Within optB86b-vdW, ordered Ge0.375Si0.625 in Pm (-2.4% uniaxial strain along [100]) (remark: doubtful: the gap is so narrow that the bands may be crossed or inverted) is found to have a calculated band-gap energy of 0.0 eV. Within PBE, Si2CGe in P3m1 (at 12 GPa) is found to have a volume per atom of 13 Å³ per atom. BiSn in Fm-3m (-1% uniaxial strain along [110]) was studied in PBE, where its volume per atom equals 32 Å³ per atom. 10H-zinc monosulfide (+1.5% biaxial strain in the (0001) plane) was studied in PET-MAD-S 1.6+D3(BJ) (machine-learned potential), where its volume per atom equals 20 Å³ per atom. As measured, unstrained ZnS (10-layer polytype, P63mc) has a volume of 19.76 Å³/atom (diffraction). Within GLLB-SC, ordered Hf0.5Zr0.5O2 in Pc (-1.5% biaxial strain in the (001) plane, other dimensions held) is found to have a calculated band-gap energy of 7.3 eV. Zn7S5Se2 in I-4m2 (+1.12% shear strain between [001] and [100]) was studied in PBEsol, where its conduction-band effective mass equals 0.14 m_0. Within PBE, Ba3HfSn2O9 in P-3m1 (remark: doubtful) is found to have a harmonic mean of the directional hole effective masses of 1.076 m_0. Sc5AlN6 in C2/m (+1% biaxial strain in the (001) plane) was studied in PET-OMat-S (machine-learned potential), where its strain energy Es equals 3.123 meV/atom and its average in-plane stress (tensile positive) equals 4.459 GPa. LaBaAlTiO6 in F-43m (on the lattice of LaPbAlTiO6) was studied in B3LYP, where its calculated band-gap energy equals 4.8 eV. GaAl2B3N6 in P3m1 (at 6 GPa) was studied in LDA, where its calculated band-gap energy equals 0.0 eV. Sc2HgS2Te2 in R3m was studied in PBE+D3(BJ), where its enthalpy of formation equals -0.9 eV per atom. Within r2SCAN, ordered Hg0.5Zn0.5Al3 in P4/mmm (+2.4% biaxial strain in the (110) plane, other dimensions held) is found to have a calculated band-gap energy of 0.0 eV. In4PNSb2 in Pmm2 was studied in PET-OMat-S (machine-learned potential), where its wavenumber of the lowest-lying optical phonon at the Brillouin zone centre (negative if imaginary) equals 32.17 cm-1. WTi2VSi4 in Pmm2 (-0.75% biaxial strain in the (001) plane) was studied in PBE, where its volume per atom equals 14 Å³ per atom. Within MACE-MPA-0 (machine-learned potential), PbHg6S7 in R3m is found to have an enthalpy of formation of -0.2 eV per atom. cadmium dichloride in R-3m was studied in rVV10, where its density equals 4.018 g/cm^3, its mean nearest-neighbour distance equals 2.678 angstrom, its unit-cell edge length a equals 3.894 angstrom, its cell parameter along the c axis equals 17.31 angstrom and its mean bond length between the Cd site and its 6 nearest neighbours equals 2.678 angstrom. In the lab, it shows a density of 4 g/cm³ (298 K) and a = 3.85, c = 17.46 Å (CdCl2 type). Within r2SCAN+rVV10, NbHfSTe3 in P3m1 is found to have a calculated band-gap energy of 0.0 eV. TiIrO3 in R3c (at 5 GPa) was studied in PBE+U, where its magnetic moment per atom equals 0.2 μB per atom. Within GW (G0W0@PBE), hexagonal dilithium peroxide is found to have a calculated band-gap energy of 5.3 eV. As measured, it has an optical gap of 3.0 eV (powder, 295 K, UV/Vis diffuse reflectance). Ru2Co2PdSi10 in R3m was studied in MACE-MPA-0 (machine-learned potential), where its bulk modulus B equals 162 GPa. Within PBE, CdHgAsCl in P3m1 (at 1 GPa) is found to have a ΔV/V of -3.209 %. Within PBEsol, HfWCoSi2 in I-4m2 (+3% biaxial strain in the (001) plane) is found to have a (001) out-of-plane strain of -3.453 %. ordered CdS0.5Se0.5 in P3m1 (+1.5% biaxial strain in the (11-20) plane) was studied in PBEsol, where its harmonic mean of the directional hole effective masses equals 0.243 m_0, its strain energy Es equals 2.656 meV/atom and its average in-plane stress (tensile positive) equals 1.177 GPa. Within r2SCAN, β-lithium aluminide is found to have a volume per atom of 16 Å³ per atom. ordered Hf0.4Zr0.6N in I4/mmm was studied in PBE, where its enthalpy of formation equals -1.8 eV per atom. cubic SrTiO3 in Pm-3m was studied in PBEsol, where its volume per atom equals 12 Å³ per atom. When it is measured, the volume is 11.91 Å³/atom (diffraction). Within r2SCAN+rVV10, α-PbO in P4/nmm is found to have a volume per atom of 20 Å³ per atom. In the lab, it shows a volume of 19.64 Å³/atom (2 K, diffraction). ThRh2 in P63/mmc was studied in r2SCAN+SOC, where its volume per atom equals 19 Å³ per atom. In the lab, it shows a volume of 18.09 Å³/atom (diffraction). In2GaAlS6 in R3 was studied in PBEsol+D3(BJ), where its calculated band-gap energy equals 0.9 eV. ordered Sc0.5Al0.5N in P4/mmm was studied in WC, where its calculated Eg^dir equals 0.615 eV. cotunnite-type calcium difluoride was studied in PBEsol+D3(BJ), where its harmonic mean of the directional hole effective masses equals 2.181 m_0. Within revPBE, Pd3Hg in Pm-3m is found to have a density of states N(E) averaged over approximately EF ± 0.2 eV of 0.971 states/eV per atom and a Fermi-surface average of vF of 3.528 10⁵ m/s.